Calculated properties

Task: estimate the the study of a defect (r²SCAN, against HSE06's band edges) result for a gold interstitial (Au_i) in Ca3Al2Ge3O12 garnet.
Answer: defect formation energy at mid-gap under the most favorable growth conditions 6.80 eV and mid-gap formation enthalpy ΔHf of the Au interstitial (Δμ_Au = 0 relative to the element) 6.80 eV

Task: estimate the DFT (r2SCAN) result for LaNiO3 [#167].
Answer: shear modulus of elasticity 80 GPa and modulus of elasticity 210 GPa

Task: estimate the DD-r²SCANH with spin-orbit coupling result for Zn2Be2Se3S [Pmn21].
Answer: DD-r2SCANH minimum direct gap minus fundamental gap 0.06 eV

Q: What does r²SCAN+rVV10 give for Cu3AsS4(210) surface [#215] (remark: perhaps lowered by a distortion)?
A: The surface formation energy is 0.0 J/m2.

Q: What does r²SCAN+rVV10 give for Bi2Ti4O11 [C2/c]?
A: The E_form is -2.8 eV atom⁻¹.

Q: What does DFT (r2SCAN) give for LuScSeS [#186] (nonmagnetic calculation)?
A: The V/N is 20 Å³/atom.

Q: What does hybrid DFT (HSE06) give for UO2(SO4) [#2]?
A: The calculated smallest direct gap is 4.24 eV.

Task: estimate the hybrid DFT (HSE06) result for LuY3Ti4O14 [#15].
Answer: calculated VBM–CBM gap 4.5 eV

Task: estimate the hybrid DFT (HSE06) result for BaGeSi5N8 [Cm].
Answer: calculated smallest direct gap 4.91 eV, calculated Eg^SOC 4.64 eV, mass per unit volume 4.18 g/cm^3 and decomposition energy (negative if stable) 17 meV per atom

Task: estimate the DFT (r2SCAN) result for Ca2BCN [#63].
Answer: mass per unit volume 2.68 g/cm^3, decomposition energy (negative if stable) -43 meV per atom and cohesive energy Ec 5.38 eV atom⁻¹

Q: What does r²SCAN+rVV10 give for AlO(OH) [#36]?
A: The V/N is 8 Å³/atom.
Experimentally, it has a volume of 8.16 Å³/atom (diffraction).

Task: estimate the DFT (r2SCAN) result for SrY2Ge4O12(221) surface [#125].
Answer: surface formation energy 1.1 J/m2

Task: estimate the DFT (r2SCAN) result for Sr2LaAl2O7(101) surface [#139].
Answer: surface formation energy 0.9 J/m2

Q: What does DFT (r2SCAN) give for Sc2HfFe5Co [P-3m1]?
A: The E_form is -0.2 eV atom⁻¹.

Task: estimate the DFT (r2SCAN) result for LaBN2 [#62].
Answer: magnetic moment 0.0 μB/atom

Q: What does r²SCAN+rVV10 give for Rb4Sn2Te7 [#5]?
A: The V/N is 43 Å³/atom.

Task: estimate the DFT (r2SCAN) result for the (10-12) surface of CaAuSb [P63mc].
Answer: surface formation energy 0.6 J/m2

Task: estimate the hybrid DFT (HSE06) result for Li2MgSiTe2Se2 [#1].
Answer: calculated smallest direct gap 2.99 eV and calculated Eg^SOC 2.90 eV

Q: What does r²SCAN+U+rVV10 give for Ti2GeF12 [R-3] (no spin)?
A: The V/N is 12 Å³/atom.

Q: What does r²SCAN+rVV10 give for ordered Hf0.5Zr0.5Se2 [#26]?
A: The interlayer sliding barrier is 1.15 meV/Å^2 and the interlayer slip barrier (harder-to-shear interface if there are two) is 1.15 meV/Å^2.

Q: What does the study of adsorption in BEEF-vdW (on RPBE's structures) give for the (001) surface of Zr28Ti8In8Pb5SnC20Bi6Te [Cm] (slab: large)?
A: The BEEF-vdW error estimate for E_ads(H) is 0.07 eV, the σ(E_ads) of OH from the BEEF-vdW ensemble is 0.16 eV and the BEEF-vdW error estimate for the adsorption energy of H relative to that of OH is 0.12 eV.

Task: estimate the r²SCAN+rVV10 result for IrSiS [P21/c].
Answer: E_form -0.7 eV atom⁻¹

Q: What does RPBE give for HfCu6Ga6(101) surface [#71] (remark: on the HfCu2Ga2 side of (101), N next to Hf, H to Cu and Hf)?
A: The dissociative adsorption barrier of gas-phase NH3 (RPBE) is 0.01 eV, the activation barrier Ea for NH3(ads) dissociation calculated with the RPBE functional is 0.93 eV, the RPBE transition-state energy for NH3 dissociation is 0.01 eV and the RPBE dissociative adsorption energy of NH3 (adjacent fragments) is -0.94 eV.

Q: What does DFT (r2SCAN) give for Ti3TaAl8 [#44]?
A: The mean formation energy of a set of vacancies is 1.28 eV.

Q: What does r²SCAN+rVV10 give for PdO2 [#164]?
A: The shear modulus of elasticity is 54 GPa and the modulus of elasticity is 133 GPa.

Q: What does r²SCAN+rVV10 give for Lu6Mg3O2N2Se6F2(1-22) surface [#2]?
A: The surface formation energy is 0.8 J/m2.

Q: What does DFT (r2SCAN) give for CsRb2SeF(112) surface [#33]?
A: The surface formation energy is 0.2 J/m2.

Task: estimate the DFT (r2SCAN) result for Sc2Zr3PbB8Bi [#156].
Answer: magnetic moment 0.0 μB/atom

Q: What does r²SCAN+U+rVV10 give for beta-FeMoO4?
A: The magnetic moment is 0.0 μB/atom.

Task: estimate the hybrid DFT (HSE06) result for Be3Al2N4 [#194].
Answer: magnetic moment 0.0 μB/atom

Q: What does hybrid DFT (HSE06) give for GeSi11C12 [Pm]?
A: The calculated Eg^SOC is 3.09 eV.

Task: estimate the DFT (r2SCAN) result for Y8Ir [#164].
Answer: mass per unit volume 5.18 g/cm^3, decomposition energy (negative if stable) 129 meV per atom, cohesive energy Ec 4.60 eV atom⁻¹ and DOS at the Fermi level 0.79 per eV per atom